Simulation summary

We ran LDA on a neutral H interstitial in NbO2 in I41/a (24-atom cell, Nb-rich) (remark: doubtful: it includes the strain energy of another functional's geometry) and found that its defect formation enthalpy ΔH_f is 0.55 eV.

When the ordered NiGe0.5Si0.5(010) surface in P21/m, no. 11 (film 5.0 angstroms in thickness) is calculated with PW91 (remark: doubtful: it includes the strain energy of another functional's geometry), the γ_surf is 1.57 J m⁻².

We ran r2SCAN on the (11-20) surface of LiMgH3 in R3c (5.0 Å film) and found that its IP is 5.45 eV.

We ran LDA on a Se substitutional on N in zinc-blende gallium nitride in F-43m, no. 216 (1 out of 16) (remark: doubtful) and found that its substitution energy is 3.06 eV.

When CaRh2O4 in Fd-3m, no. 227 is calculated with PBE, the bulk modulus B is 158 GPa.

We ran rev-vdW-DF2 on a sheet of PbSnO2 in P4mm (4 layers) (remark: doubtful) and found that its E_vac − E_F is 5.51 eV.

We ran PBE on the (110) surface plane of cadmium telluride (CdTe) (film 11.7 angstroms in thickness) and found that its γ_surf is 0.21 J m⁻².

When the marcasite-type cobalt ditelluride(001) surface (film 5.9 angstroms in thickness) is calculated with PBE, the theoretical electronic band gap is 0.00 eV. Measurements on bulk CoTe2 (Pnnm) find a band gap of 0 eV (a metal, no gap).